Calculations on tetragonal samarium hafnium silicide (SmHfSi) (space group I4/mmm, #139) (external pressure of 3 GPa) with PBE yield a volume of 22.9 Å³/atom.

Calculations on PbSiGe2 (space group R3m) with PBE yield a volume of 27.2 Å³/atom.

With PET-OMAD-S (machine-learned potential), we obtain for tetragonal barium calcium titanium oxide (BaCaTi2O6) (space group P4/mmm, #123) ([001] axis strained uniaxially by -2%) a volume of 11.8 Å³/atom.

Calculations on GeSi3 (space group Pmn21) (+0.75% biaxial strain in the (001) plane) with Tersoff (force field) yield a volume of 20.8 Å³/atom.

Calculations on monoclinic zinc tin oxide (ZnSnO2) (space group P21/m, #11) with PBEsol yield a volume of 14.9 Å³/atom.

With PBEsol, we obtain for monoclinic ordered Ga0.5Al0.5N (space group Cm, #8) a volume of 10.9 Å³/atom.

With PBE+U, we obtain for orthorhombic cesium potassium iron oxide (CsK2Fe2O4) (space group Cmcm, #63) a volume of 19.4 Å³/atom.

Calculations on monoclinic BaSiF6 (space group P2/m, #10) with PBE yield a volume of 14.4 Å³/atom. Measurements on BaSiF6 (R-3m) find a volume of 13.08 Å³/atom (diffraction).

With PBE, we obtain for TiBiFe2O6 (space group R3) a volume of 11.8 Å³/atom.

With PET-MAD-S 1.6 (machine-learned potential), we obtain for monoclinic aluminum tantalum niobium oxide (Al2TaNbO8) (space group Cm, #8) ([100] axis strained uniaxially by +3%) a volume of 12.1 Å³/atom.

With r2SCAN, we obtain for BaS (space group F-43m) a volume of 43.6 Å³/atom. When BaS (Fm-3m) is measured, the volume is 32.58 Å³/atom (diffraction).

With PBE, we obtain for rhombohedral rhodium oxide (Rh2O3) (space group R-3c, #167) a volume of 10.8 Å³/atom.

With LDA, we obtain for orthorhombic ZrVSiGe (space group Pmm2, #25) a volume of 15.6 Å³/atom.

With LDA, we obtain for GaSb3Se2Te4 (space group Cm) (remark: doubtful: the cells may differ in a second way, such as a distortion that only some of them made, so their differences needn't come from the stated change) a volume of 27.8 Å³/atom.

With PBEsol, we obtain for K3BiO3 (space group P213) (-2.25% biaxial strain in the (111) plane) a volume of 20.2 Å³/atom.

With MACE-MPA-0 (machine-learned potential), we obtain for trigonal CoZnOS (space group P3m1, #156) a volume of 15.8 Å³/atom.